Computed values

1. hexagonal AuAg3 (P-6m2): DFT-LDA volume 16.3 Å³ per atom
2. tetragonal GaAl2BN4 (I-4), -3% biaxial strain in the (001) plane: SOGGA volume 9.0 Å³ per atom
3. trigonal In2PAs (P3m1): GGA-PBEsol volume 26.7 Å³ per atom
4. cubic YPd2Zn (Fm-3m): r²SCAN-L volume 18.0 Å³ per atom
5. CuAl2-type Ta2Ni: HSE volume 15.4 Å³ per atom; vs expt.: volume 15.69 Å³/atom (diffraction)
6. monoclinic TaMo3 (P2/m): optB88-vdW volume 16.3 Å³ per atom
7. SrCaO2 (P4/mmm), at 4 GPa: r²SCAN volume 15.1 Å³ per atom
8. tetragonal ScRu2P2 (I4/mmm): GGA-PBEsol volume 14.5 Å³ per atom
9. Hf2ZnN (P63/mmc), at 1.5 GPa: r²SCAN volume 15.4 Å³ per atom
10. hexagonal yttrium dialuminide (P63/mmc): BEEF-vdW volume 20.2 Å³ per atom
11. tetragonal CsNaLiTaS4 (I-4), at 2 GPa: AM05 volume 25.8 Å³ per atom
12. monoclinic K2H2S (C2/c): MACE-MPA-0 (machine-learned potential) volume 23.6 Å³ per atom
13. tetragonal CaCrMnP2 (I-4m2), +3% biaxial strain in the (100) plane: PET-OMat-S (machine-learned potential) volume 16.5 Å³ per atom
14. tetragonal PdNiGe (P4/nmm): HSE volume 13.4 Å³ per atom
15. cubic Y3InS (Pm-3m): r²SCAN volume 27.4 Å³ per atom
16. SrAlPt2Sn (I-4m2): GAM volume 22.5 Å³ per atom
17. Ta3Nb5Au2 (Amm2), at 2 GPa: PET-MAD-S 1.6 (machine-learned potential) volume 17.7 Å³ per atom
18. hexagonal YMgB4 (P6/mmm), 2 + 2 superlattice: GGA-PBEsol volume 10.6 Å³ per atom
19. trigonal TiSnPtSe6 (P312): rVV10 (remark: doubtful: it relaxed to a cell whose proportions differ from the given one's by over 8%) volume 24.5 Å³ per atom
20. Sc2Te3 (P-3m1): PET-MAD-S 1.6+D3(BJ) (machine-learned potential) volume 30.2 Å³ per atom; vs expt.: Sc2Te3 (Fddd): volume 29.41 Å³/atom (298 K, diffraction)
21. monoclinic ScCl2Br (C2/m): PET-OMAD-S+D3(BJ) (machine-learned potential) volume 25.4 Å³ per atom
22. hexagonal Nb3Co2In3 (P-62m): HSE volume 17.3 Å³ per atom
23. rhombohedral vanadium diboride (R-3m): GGA-PBEsol volume 8.2 Å³ per atom; vs expt.: VB2 (P6/mmm): volume 7.93 Å³/atom (295 K, diffraction)
24. cubic LaAuF6 (Fm-3m): SevenNet-l3i5 (machine-learned potential) volume 22.0 Å³ per atom
25. tetragonal DyIrSi3 (I4mm): MACE-MPA-0 (machine-learned potential) volume 17.3 Å³ per atom
26. rhombohedral zirconium(IV) selenide (R-3m): vdW-DF-cx volume 26.2 Å³ per atom
27. La2RuAlO6 (R-3): r²SCAN volume 11.7 Å³ per atom
28. tetragonal TaNbRh4Al6 (I4/mmm): PET-OMat-S (machine-learned potential) volume 14.6 Å³ per atom
29. chalcopyrite CuInS2 (I-42d): GGA-PBEsol volume 20.8 Å³ per atom; vs expt.: volume 21.22 Å³/atom (diffraction)
30. orthorhombic K2Li4BiSb (Pmm2): BLYP volume 30.4 Å³ per atom
31. triclinic Mg3Hf4Zr2 (P-1), at 1 GPa: HISS volume 22.8 Å³ per atom
32. tetragonal Ti2ZrVGe2 (P-4m2): HSEsol volume 16.3 Å³ per atom